First-principles data

orthorhombic Al1 Au1 In1 Sc1 in Pmmm, no. 47 by PET-MAD-S 1.6 (machine-learned potential) → ΔHf -0.51 eV per atom
rhombohedral Au1 H2 Li1 in R-3m, no. 166 by SCAN (remark: doubtful: it includes the strain energy of another functional's geometry) → ΔHf -0.30 eV per atom
Mg2Zn3O5 in I4/mmm by GGA-PBEsol → atomic volume 9.6 Å³/atom
Ba3Sr3AsP2Br3 in Cm by r²SCAN → calculated band gap 1.67 eV
K2CaCdSb2 in P-4m2 by HSEsol → calculated band gap 1.24 eV
Pt2B in P63/mmc by r²SCAN → atomic volume 12.8 Å³/atom
VPd3 in Pm-3m by r²SCAN → atomic volume 14.6 Å³/atom [measured: VPd3 (I4/mmm): volume 14.34 Å³/atom (diffraction)]
tetragonal In1 Ir2 Mg1 in P4/mmm, no. 123 by HISS+SOC → calculated band gap 0.00 eV
tetragonal Ni2 Sn1 in P4/nmm, no. 129 by HSE → near-Fermi-level density of states (DOS, window half-width ≈ 0.2 eV) 0.330 states/eV per atom
zincblende magnesium selenide in F-43m, no. 216, (111) in-plane biaxial strain of +1.2% by GGA-PBEsol (remark: without LO-TO splitting) → highest optical phonon frequency at Γ 266 cm-1
Cd5ZnTe4Se2 in Cm by GGA-PBEsol → elastic Debye temperature θD 172.9 K
Ga2Al2PSb3 in Amm2 by GGA-PBEsol → elastic Debye temperature θD 292.9 K